Computed values

Formula	Symmetry	experimental value	Method	Remark	Energy of formation [eV/atom]
Ga2Al3P3As2	Imm2	-	PW91	doubtful: it includes the strain energy of another functional's geometry	-0.52
Cs3RbGa4S8	C2	-	DFT (PBE)	-	-1.06
orthorhombic Zr3WRu2Si3	Amm2	-	BLYP	doubtful: it includes the strain energy of another functional's geometry	-0.67
orthorhombic Ca2AuN	Cmcm	-	DFT (PBEsol)	-	-0.83
orthorhombic PtSi	Pnma	formation enthalpy = -120 kJ/mol (298.15 K)	DFT (PBE)	doubtful: it includes the strain energy of another functional's geometry	-0.66
tetragonal LaOs2Si2	I4/mmm	-	BLYP	doubtful: it includes the strain energy of another functional's geometry	-0.60
tetragonal SrCu2O2	I4_1/amd	-	rSCAN	doubtful: it includes the strain energy of another functional's geometry	-1.54
RuIrSi2	P4/mmm	-	r2SCAN meta-GGA	-	-0.43